With DFT (r2SCAN), we obtain for a 2D slab of anhydrous magnesium chloride (MgCl₂) (+0.5% biaxial strain in its plane) an IP of 8.67 eV. With hybrid DFT (HSE06), we obtain for a 2D slab of NbSe₂Cl₂ (+2% uniaxial strain in its plane, at right angles to a shortest lattice vector, other dimensions held) an IP of 5.90 eV. With PET-OMAD-S (machine-learned potential), we obtain for ZnSiAs2 (space group Pna21) an E_f of -0.16 eV per atom. Experiment gives ZnSiAs2 (I-42d) a formation enthalpy of -92.9 kJ/mol. With DFT (r2SCAN), we obtain for Cu₂HgTiSe₂Te₂ (space group C2, no. 5) an average volume per atom of 26.1 A^3/atom. With DFT (r2SCAN), we obtain for Sc₄ZrLi₅ (space group P4/mmm, no. 123) an E_f of 0.26 eV per atom. With OFR2, we obtain for Cd₂ZnS₂Se (space group I4mm, no. 107) an average volume per atom of 19.6 A^3/atom. Calculations on CsHg (space group P1̄, no. 2) with HISS+SOC yield an average volume per atom of 49.9 A^3/atom. Calculations on Nb₃TeI₇ (space group P3m1, no. 156) with r2SCAN+rVV10 (remark: doubtful: it includes the strain energy of another functional's geometry) yield an E_f of -0.92 eV per atom. With MACE-MPA-0+D3(BJ) (machine-learned potential), we obtain for TeBiCl (space group P3m1, no. 156) an E_f of -0.70 eV per atom. When TeBiCl (P63mc) is measured, the formation enthalpy is -165 kJ/mol (give or take 0.023, at 298 K, from vapour pressures). With DFT (PBEsol), we obtain for BeCdHgSe₃ (space group Cm, no. 8) a bulk modulus B0 of 58 GPa. With N12, we obtain for Mn3FeIr12 (space group Im-3m) a near-Fermi-level density of states (DOS, window half-width ≈ 0.4 eV) of 1.147 states/eV per atom, a spin polarisation near the Fermi level of 18.50 % and a max. atomic spin moment ms of 2.285 Bohr magnetons. With DFT (r2SCAN), we obtain for Li₃AgAl₄O₈ (space group R3̄m, no. 166) a calculated minimum vertical band gap of 4.449 eV. Calculations on HgI2 (space group R-3m) with GW (G0W0@r2SCAN) yield a calculated bandgap of 2.07 eV. When HgI2 (α, tetragonal) is measured, the band gap is 2.13 eV (direct). With GFN1-xTB (tight binding), we obtain for Nb₈Mo (space group I4/mmm, no. 139) a shear modulus (VRH average) of 39.90 GPa, an E_Hill of 105.7 GPa, a C11 of 143.3 GPa, a C12 of 77.00 GPa, a C13 of 79.66 GPa and a C33 of 146.5 GPa. With DFT (PBEsol), we obtain for RuCuAl₄ (space group P4/mmm, no. 123) (+1.5% biaxial strain in the (001) plane) an average volume per atom of 16.5 A^3/atom. Calculations on CsPrS₂ (space group R3̄m, no. 166) (at 1 GPa) with BEEF-vdW yield a spin polarisation near the Fermi level of 100 %.